| Compound | Space group | System | Method | Remark | Calculated band-gap energy [eV] | experimental value |
|---|---|---|---|---|---|---|
| rutile MgF2 | P42/mnm | +3% biaxial strain in the (001) plane | GW (G₀W₀@PBE) | - | 10.90 | unstrained MgF2 (P42/mnm): band gap 12.0 eV |
| GaInSb₂Te₆ | - | two-dimensional (2D) nanosheet | HSE06+D3(BJ) | doubtful: the step to a band edge, which was taken from another method's bands, may not hold here | 0.42 | - |
| NbVReWS₈ | Pmm2, #25 | - | PBE+D3(BJ) | - | 0.00 | - |
| Mg2Zn2TeSe3 | R3m | - | PBE0 | - | 2.18 | - |
| Mg₃H₄O₅ | P-3m1, #164 | +2% uniaxial strain along [1-100] | PBE0@PBE | - | 6.67 | - |
| YGaInN₃ | P3m1, #156 | - | HSE06 | - | 2.35 | - |
| tetradymite-type Sb₂SeTe₂ | R-3m, #166 | -1.5% uniaxial strain along [11-20] | LDA (VWN) | - | 0.00 | unstrained Sb2SeTe2 (R-3m): band gap 0.34 eV (296 K, optical transmission) |
| Ga6As3PSb2 | P1 | +3% biaxial strain in the (001) plane | HSE06@PBE | doubtful: the step to a band edge, which was taken from another method's bands, may not hold here | 0.00 | - |